| compound | symmetry | system | functional | remark | result | observed |
|---|---|---|---|---|---|---|
| Cu$_4$RbCsAs$_2$ | #25 | - | r2SCAN | doubtful: it includes the strain energy of another functional's geometry | enthalpy of formation -0.2 eV/atom | - |
| Mg4Hf4Cu3AgAu4 | P-43m | - | PET-MAD-S 1.6 (machine-learned potential) | - | lowest optical-branch frequency at the BZ center (negative for an imaginary mode) -30.37 1/cm | - |
| Hf3Ti3GeSi2 | P-62m | - | LDA | - | enthalpy of formation -0.8 eV/atom | - |
| AlCu$_2$Co$_2$Ni | #44 | - | HSEsol | - | net magnetic moment μ 0.8 Bohr magnetons per atom | - |
| CoNiCu | P4/nmm | - | PBEsol | - | net magnetic moment μ 0.7 Bohr magnetons per atom | - |
| MgCa$_2$Si$_2$Se$_7$ | #113 | - | PBEsol | - | electron effective mass m* 0.32 mₑ | - |
| SnZnP$_{14}$ | #62 | -3% uniaxial strain along [010] | r2SCAN | - | calculated band gap 1.3 eV | unstrained SnZnP14 (Pnma): band gap 1.6 eV |
| SrPdCl6 | R-3m | - | PBEsol+DMFT | - | largest long-lived d-shell local moment in the paramagnetic state 0.000 μ_B; largest instantaneous d-shell magnetic moment 1.064 μ_B | - |